DFT results

Compound; Space group; System; Functional; Remark; Result; lab value
Tl2Al2Se3Te; Pm, no. 6; -; rev-vdW-DF2; -; "density 5.848 g/cm³; mean distance to the nearest neighbour 2.516 Å; lattice constant a 6.993 Å; lattice constant b 3.949 Å; lattice constant c 8.822 Å; β of the conventional cell 105.4 °"; -
Ba2CdO3; I4/mmm, no. 139; with the lattice vectors of Sr2CdO3; vdW-DF-C09; -; "elastic constant C33 321.5 GPa; elastic constant C44 3.36 GPa; Poisson's ratio (Hill average) 0.416"; -
YTlSeTe; P-6m2, no. 187; -; DFT-LDA; -; volume 29.0 Å³ per atom; -
Al2TaC2; Immm, no. 71; -; r²SCAN-L; -; volume 11.8 Å³ per atom; -
CoNi3GeSi3; R3, no. 146; biaxial ε∥ = -1.5%, (0001) plane; hybrid DFT (HSE06); -; volume 11.0 Å³ per atom; -
CdTe; P-3m1, no. 164; -; TASK; -; hole mass (harmonic mean over directions) 0.685 m_e; CdTe (zincblende, F-43m): hole mass = 0.66 m_e
Cs4K2SbP; P-6m2, no. 187; -; DFT (r2SCAN); -; bulk modulus 12 GPa; -
CrN; I4/mmm, no. 139; -; DFT (PBEsol); -; volume 8.4 Å³ per atom; CrN (Fm-3m): volume = 8.92 Å³/atom (diffraction)
C22F14; P2_1/c, no. 14; biaxial ε∥ = -1%, (010) plane; rVV10; -; mean electron mass 2.27 electron masses; -
PICl6; P-421m; -; HSE06+D3; -; calculated smallest direct gap 3.456 eV; -
AgNi8CuSn2; P3m1, no. 156; -; DFT (r2SCAN); -; "lattice constant a 4.139 Å; lattice constant c 10.16 Å; density 9.678 g/cm³; mean distance to the nearest neighbour 2.503 Å"; -
C4H4I2ZnN2; Imma, no. 74; -; rVV10; -; "hole mass (harmonic mean over directions) 0.641 m_e; shear modulus (Hill average) 7.81 GPa; Young's modulus (Hill average) 20.53 GPa; Poisson's ratio (Hill average) 0.315; longitudinal speed of sound in a polycrystal 2.917 km/s"; -
MgMnSn; P4/nmm, no. 129; spin-unpolarized; DFT (r2SCAN); -; density of states within about 0.4 eV of the Fermi level 1.141 states/eV per atom; -
Sc6Ru3Rh2; Immm; -; r²SCAN+SOC; -; energy of formation -0.70 eV per atom; -
Ba2BiAsO2Te3; Cm, no. 8; -; hybrid DFT (HSE06); -; calculated smallest direct gap 1.658 eV; -
K2BaSnI6; R3, no. 146; at 4 GPa; DFT (r2SCAN); doubtful; hole mass (harmonic mean over directions) 1.864 m_e; -